Simulation summary

- Rb2MnVCl6 [Fm-3m]: PBE cell volume per atom 26 A^3/atom
- Na2TcF6 [P42/mnm]: r2SCAN cell volume per atom 14 A^3/atom
- hexagonal niobium boride (NbB3) [P6/mmm, no. 191]: r2SCAN cell volume per atom 10 A^3/atom
- trigonal sodium tin carbide (NaSnC6) [P-3m1, no. 164]: r2SCAN+rVV10 cell volume per atom 14 A^3/atom
- orthorhombic lithium silver manganese telluride (LiAgMnTe2) [Fdd2, no. 43]: r2SCAN cell volume per atom 27 A^3/atom
- KRuF6 [R-3]: r2SCAN cell volume per atom 14 A^3/atom
- orthorhombic scandium platinum silicide (ScPtSi) [Pnma, no. 62]: r2SCAN cell volume per atom 17 A^3/atom
- orthorhombic sodium tantalum selenide (NaTaSe3) [Pnma, no. 62], without spin polarization: r2SCAN cell volume per atom 24 A^3/atom
- HfTa2B7 [P2/m]: r2SCAN cell volume per atom 10 A^3/atom
- orthorhombic Ag1 Al1 Se1 Te1 [I2_12_12_1, no. 24]: HSEsol cell volume per atom 27 A^3/atom
- Cs2KIrO6 [Fm-3m]: r2SCAN cell volume per atom 18 A^3/atom
- monoclinic CaC2-II: r2SCAN cell volume per atom 16 A^3/atom; vs measured: CaC2 (P-1): volume = 16.32 Å³/atom (diffraction)
- orthorhombic hafnium nickel boride (HfNiB) [Pnma, no. 62]: r2SCAN cell volume per atom 12 A^3/atom
- monoclinic sodium platinum oxide (Na2PtO3) [C2/m, no. 12]: PBE cell volume per atom 12 A^3/atom; vs measured: Na2PtO3 (C2/c): volume = 11.23 Å³/atom (diffraction)
- rhombohedral potassium mercury palladium fluoride (K2HgPdF6) [R-3, no. 148]: r2SCAN cell volume per atom 16 A^3/atom
- RbPbBr3 [P-1]: r2SCAN+rVV10 cell volume per atom 37 A^3/atom
- tetragonal B1 Na1 O4 Si1 [I-4, no. 82]: r2SCAN cell volume per atom 11 A^3/atom; vs measured: B1 Na1 O4 Si1 (P63): volume = 10.25 Å³/atom (diffraction)
- monoclinic lithium copper manganese selenide (LiCuMnSe2) [P2_1/m, no. 11]: r2SCAN cell volume per atom 19 A^3/atom
- monoclinic beryllium palladium fluoride (BePdF6) [C2, no. 5]: r2SCAN cell volume per atom 14 A^3/atom
- cubic chromium gallium germanide (Cr6GaGe) [Pm-3, no. 200], without spin polarization: r2SCAN cell volume per atom 12 A^3/atom
- Cr2CF2 [P63mc]: r2SCAN+rVV10 cell volume per atom 11 A^3/atom
- tetragonal scandium nickel germanide (ScNi2Ge2) [I4/mmm, no. 139]: r2SCAN cell volume per atom 15 A^3/atom
- Co4I3Br9 [C2], no spin: r2SCAN+rVV10 cell volume per atom 26 A^3/atom
- GdHfOs2 [Fm-3m]: r2SCAN cell volume per atom 18 A^3/atom
- CsCdSbTe2S [Cmc21]: r2SCAN cell volume per atom 36 A^3/atom
- cubic manganese cobalt germanide (Mn3Co4Ge) [Im-3m, no. 229]: r2SCAN cell volume per atom 12 A^3/atom
- orthorhombic Al1 Ba2 Sc1 Se3 Te2 [Cmc2_1, no. 36]: r2SCAN+rVV10 cell volume per atom 31 A^3/atom
- Ca2PtH5 [Cmmm]: r2SCAN cell volume per atom 11 A^3/atom
- Ca4OCl6 [P63mc]: r2SCAN cell volume per atom 22 A^3/atom
- ScCr3S6 [R-3]: r2SCAN+rVV10 cell volume per atom 18 A^3/atom
- triclinic Br5 Ir3 Se2 [P-1, no. 2]: r2SCAN+D4 cell volume per atom 25 A^3/atom
- rhombohedral sodium lithium niobium oxide (NaLi6NbO6) [R-3m, no. 166]: r2SCAN cell volume per atom 10 A^3/atom